Calculations on Ruddlesden–Popper NaSmTiO₄ in P4/nmm with HSE (remark: 4f levels left out) yield a calculated smallest direct gap of 4.29 eV and a calculated Eg^SOC of 4.28 eV. Calculations on C1 Ni3 Zr3 in Fd3̄m with r²SCAN yield a mean atomic volume of 14.5 Å³/atom. With r²SCAN, we obtain for NdHf4N6 in Cmcm a compression modulus of 225 GPa. With r²SCAN, we obtain for Ba1 Ca1 Ga4 O8 in Imm2 a compression modulus of 92 GPa. With HSE, we obtain for Cd1 Hg2 S4 Zn1 in I4̄2m a calculated smallest direct gap of 1.37 eV. With HSE06 (on a learned potential's structures, which DFT didn't relax again where its forces were small, with any size correction from that potential's own relaxations, and in HSE06's lattice), we obtain for B2 Ge1 Ni1 O6 in R3̄ a HSE06 hybrid-functional diffusion barrier of oxygen vacancies along the easiest route of 1.48 eV. Calculations on hexagonal InGaO₃ with a fit to the RPA's screening (on r²SCAN's bands) yield an inverse screening radius of 1.45 Å⁻¹. Calculations on Cl1 Mo1 O4 Sm1 in C2/m with HSE (remark: 4f levels left out) yield a calculated smallest direct gap of 4.42 eV. With r²SCAN, we obtain for C1 F1 Hf5 N3 in R3m (no spin) a heat of formation of -1.69 eV atom⁻¹. Calculations on a Cu-on-Mg substitution in As4 Hg1 Mg1 Si2 in I4̄ with r²SCAN, against HSE06's band edges yield an EC − ED of 1.36 eV, an energy of the defect's acceptor level (E_VBM = 0) of 0.49 eV, a min(ET − EV, EC − ET) for the deepest defect level of 0.49 eV, a photon energy ħω_max at the maximum of the defect emission band of 0.90 eV and a classical barrier for nonradiative carrier capture of 2.10 eV. Calculations on MnP-type PdSi(011) surface with r²SCAN yield a WF of 4.81 eV. With r²SCAN, we obtain for a dilute Sn impurity in Al31 Sn1 in Pm3̄m an enthalpy of solution of the dopant of 1.14 eV, an enthalpy of solution of the dopant at saturation of 1.14 eV, a solute misfit volume ΔV of 11.0 Å^3 and a binding energy of the impurity-vacancy pair of 0.31 eV. Calculations on Ga3 La1 Mg1 O7 in Cmm2 with an estimate of Ce³⁺'s light (PBEsol ΔSCF and a learned potential's force constants, scaled to measurement) yield an estimated Eem (Ce³⁺, 5d→4f) of 2.80 eV. With r²SCAN, we obtain for Co1 Pt1 Ti1 in I4mm a calculated Eg of 0.00 eV. With r²SCAN+rVV10, we obtain for Bi1 O3 Sc1 in R3c a net magnetic moment μ of 0.00 Bohr magnetons per atom. Calculations on Al2 Hf5 Ir1 in I4/mcm with r²SCAN yield a G of 47 GPa and a Young modulus of 124 GPa.